Calculated properties

hybrid DFT (HSE06) run on hexagonal lithium antimonide finished: calculated Eg^dir = 2.43 eV; vs lab value: Li3Sb (Fm-3m): smallest direct gap 3.1 eV (film, optical)
DFT (r2SCAN) run on antifluorite lithium sulfide finished: net spin moment = 0.00 μB per atom
DFT (r2SCAN) run on Na₃Ba₂V₂Se₈ (sodium barium vanadium selenide) (P2) finished: net spin moment = 0.00 μB per atom
r²SCAN+U run on BeCr₂O₇ (beryllium chromium oxide) (I4₁) finished: crystal density = 1.38 g/cm³, decomposition energy ΔEd (compound minus competing phases) = 82 meV/atom